Simulation summary

## manganese(IV) oxide (MnO$_{2}$) (P4$_{2}$nm, tetragonal)
GGA-PBE results
maximum local spin moment: 2.510 μ_B
observed: MnO2 (rutile, P42/mnm): ordered moment = 2.34 μB (for Mn, neutron scattering)

## chromium thiobromide (CrSBr) (Pmmn, orthorhombic), two-dimensional structure, 2 layers
HSE results
maximum local spin moment: 3.099 μ_B

## LiVF4 (I41/a), (110) surface, 6.9 Å film
GGA-PBE results
maximum local spin moment: 2.103 μ_B

## cubic perovskite potassium trifluoronickelate
DFT-LDA results
maximum local spin moment: 1.467 μ_B
observed: ordered moment = 2.2 μB (cubic, for Ni, 4.2 K)